According to GGA-PBEsol, Cd₅SSe₃Te (R3m, rhombohedral) (at 4 GPa) has a volume per atom of 26.7 A^3/atom.
According to SevenNet-l3i5 (machine-learned potential), Ca2Sc2Si2O (I4/mmm) has a volume per atom of 20.4 A^3/atom.
At the GGA-PBEsol level, Al₂SiZr (I4/mmm, tetragonal) shows a volume per atom of 16.4 A^3/atom.
At the AM05 level, B3N2P (I-4m2) (+1.5% uniaxial strain along [100]) shows a volume per atom of 7.7 A^3/atom.
According to AM05, Fe₂SiSn (Immm, orthorhombic) has a volume per atom of 12.4 A^3/atom.
At the GGA-PBEsol level, N₄RuTa₃ (P6̄m2, hexagonal) shows a volume per atom of 10.6 A^3/atom.
At the r2SCAN meta-GGA level, HgMg₂Te₄Zn (Pmm2, orthorhombic) (+0.8% biaxial strain in the (100) plane) shows a volume per atom of 33.1 A^3/atom.
At the HSE06 hybrid DFT level, CCo₂LaNi (P4/mmm, tetragonal) shows a volume per atom of 12.7 A^3/atom.
At the HSE06 hybrid DFT level, AlIn₃N₄ (P4̄3m, cubic) shows a volume per atom of 14.0 A^3/atom.
According to HSE06 hybrid DFT, GePt₆Si (I4̄2m, tetragonal) has a volume per atom of 14.9 A^3/atom.
According to HSE06 hybrid DFT, TeZn (P6₄22, hexagonal) (+0.75% uniaxial strain along [0001]) has a volume per atom of 26.2 A^3/atom. Experimentally, unstrained TeZn (F-43m) has a volume of 28.22 Å³/atom (diffraction).
According to GGA-PBEsol, Cl₇RbSc₂ (Cmmm, orthorhombic) (+3% biaxial strain in the (001) plane) has a volume per atom of 27.0 A^3/atom.
At the GGA-PBEsol level, BrO₄Y₃ (P4/mmm, tetragonal) shows a volume per atom of 16.8 A^3/atom.
At the HISS level, Ag2ZnSnS4 (I-4) shows a volume per atom of 23.0 A^3/atom.
According to SevenNet-l3i5 (machine-learned potential), BaGe₃Pd (I4mm, tetragonal) (-1% uniaxial strain along [110]) has a volume per atom of 22.5 A^3/atom.
At the r2SCAN+SOC level, CuHg2InTeS3 (P1) shows a volume per atom of 25.5 A^3/atom.